Calculated properties

- orthorhombic Zn₂GaVN₄ (Pbca, #61): HSE06 calculated band gap Eg 3.02 eV
- zinc-blende magnesium telluride: HSE06+D3 calculated band gap Eg 3.49 eV [experimental value: band gap 3.6 eV]
- VO2(B) (C2/m): HSE06 calculated band gap Eg 0.79 eV [experimental value: band gap 0.6 eV (give or take 0.1, in a phase that strain holds, at an unstated temperature, by infrared spectroscopy and ellipsometry, on a twinned crystal)]
- orthorhombic SiSe₂ (silicon diselenide) (Ibam, #72): HSE06+D3 calculated band gap Eg 2.45 eV [experimental value: SiSe2 (phase not stated): band gap 2.4 eV]